Relaxed structures from a DFT study of interstitial Mo in CdS (F-43m)

They can include metastable forms and reference structures, such as a clean host or a free molecule. Learned potentials proposed many of the starting structures, and made any amorphous part.

A periodic cell (Cd27MoS27, charge +2, atomic moments summing to 3.3 μB), relaxed in r2SCAN with forces of up to 0.14 eV/Å left:
55
Lattice="-8.8163 0 8.8163 0 8.8163 8.8163 -8.8163 8.8163 0" pbc="T T T"
Cd -2.919 2.899 0.026
Cd -0.09 0.122 0.091
Cd -5.872 5.903 0.187
Cd -2.846 0.127 2.847
Cd -0.024 2.899 2.915
Cd -5.875 2.97 2.942
Cd -2.941 5.84 2.946
Cd -5.882 8.778 2.944
Cd -8.808 5.88 2.956
S -4.411 4.398 4.416
S -7.344 7.327 4.412
S -10.275 10.281 4.447
Cd -5.878 0.282 5.88
Cd -8.819 2.968 5.882
Cd -2.938 2.971 5.878
Cd -11.591 5.898 5.885
Cd -5.879 5.873 5.881
Cd -0.174 5.902 5.874
Cd -8.816 8.774 5.876
Cd -2.941 8.779 5.883
Cd -5.881 11.471 5.876
S -7.343 4.394 7.346
S -4.407 7.327 7.347
S -10.273 7.346 7.394
S -7.39 10.217 7.393
S -13.178 10.323 7.394
S -10.285 13.211 7.372
Cd -5.881 2.966 8.818
Cd -8.816 5.837 8.813
Cd -2.952 5.88 8.806
Cd -11.737 8.831 8.836
Cd -5.875 8.773 8.815
Cd -8.822 11.748 8.823
S -10.287 4.379 10.289
S -7.396 7.348 10.269
S -13.176 7.352 10.311
S -16.128 10.279 10.3
S -10.287 10.295 10.287
S -4.446 10.279 10.279
S -13.202 13.207 10.285
S -7.37 13.208 10.293
S -10.286 16.146 10.29
Cd -5.888 5.895 11.58
Cd -8.837 8.834 11.735
Cd -11.75 11.748 11.749
S -10.302 7.351 13.182
S -13.18 10.22 13.184
S -7.393 10.323 13.182
S -10.287 13.209 13.208
S -16.106 13.187 13.283
S -13.27 16.172 13.26
Mo -14.698 14.779 14.707
S -10.298 10.281 16.133
S -13.291 13.186 16.113
S -16.131 16.181 16.144

A periodic cell (Cd27MoS27, charge +3, atomic moments summing to 2.5 μB), relaxed in r2SCAN with forces of up to 0.12 eV/Å left:
55
Lattice="-8.8163 0 8.8163 0 8.8163 8.8163 -8.8163 8.8163 0" pbc="T T T"
Cd -0.148 0.148 0.145
Cd -2.876 2.904 0.066
Cd -5.89 5.906 0.302
Cd -2.792 0.152 2.792
Cd -0.078 2.89 2.864
Cd -5.867 2.949 2.973
Cd -8.79 5.867 2.973
Cd -2.961 5.862 2.966
Cd -5.883 8.796 2.972
S -4.411 4.399 4.417
S -7.342 7.33 4.415
S -10.273 10.283 4.444
Cd -5.883 0.229 5.878
Cd -8.789 2.951 5.887
Cd -2.971 2.952 5.877
Cd -11.469 5.904 5.873
Cd -5.878 5.873 5.879
Cd -0.295 5.905 5.884
Cd -8.787 8.792 5.876
Cd -2.969 8.798 5.884
Cd -5.884 11.52 5.877
S -7.341 4.397 7.344
S -4.409 7.33 7.343
S -10.252 7.385 7.4
S -13.197 10.285 7.379
S -7.375 10.261 7.381
S -10.313 13.174 7.379
Cd -5.886 2.951 8.789
Cd -8.794 5.861 8.795
Cd -2.971 5.869 8.789
Cd -11.736 8.845 8.842
Cd -5.867 8.794 8.787
Cd -8.831 11.744 8.832
S -7.398 7.391 10.249
S -10.285 4.436 10.29
S -13.175 7.386 10.329
S -16.134 10.281 10.302
S -10.289 10.295 10.288
S -4.436 10.283 10.276
S -13.199 13.174 10.26
S -7.375 13.17 10.323
S -10.285 16.107 10.289
Cd -5.878 5.904 11.462
Cd -8.841 8.848 11.733
Cd -11.744 11.746 11.743
S -10.323 7.389 13.178
S -13.196 10.265 13.199
S -7.378 10.288 13.197
S -10.26 13.172 13.201
S -16.121 13.313 13.27
S -13.311 16.029 13.309
Mo -14.694 14.651 14.7
S -10.3 10.284 16.138
S -13.265 13.302 16.137
S -16.081 16.03 16.088
